First-principles data

| Crystal | Space group | experimental value | Functional | Atomic volume [Å3/atom] |
|---|---|---|---|---|
| B2 AuYb | - | volume = 22.62 Å³/atom (diffraction) | r²SCAN | 23 |
| tetragonal CrTlCl3 | No. 140 | - | r2SCAN+U | 25 |
| hexagonal NiZr2SiP | No. 194 | - | r²SCAN | 17 |
| orthorhombic Rh4Zr3Ge4 | No. 71 | - | r²SCAN | 16 |
| orthorhombic NiScSi | No. 44 | NiScSi (Pnma): volume = 14.81 Å³/atom (diffraction) | r²SCAN | 15 |
| tetragonal MnLaGe3 | No. 107 | - | r²SCAN | 20 |
| monoclinic SnAuF8 | No. 12 | - | GGA-PBE | 16 |
| ZnBe2N2 | P-4m2 | - | HSE | 8 |
| monoclinic V3O4F | No. 9 | - | r2SCAN+U | 11 |
| hexagonal MnTiP | No. 189 | - | r²SCAN | 13 |
| tetragonal IrFeRa3O7 | No. 107 | - | r2SCAN+U | 16 |
| tetragonal rubidium tetrachloromanganate(II) | No. 139 | volume = 29.40 Å³/atom (diffraction) | GGA-PBE | 30 |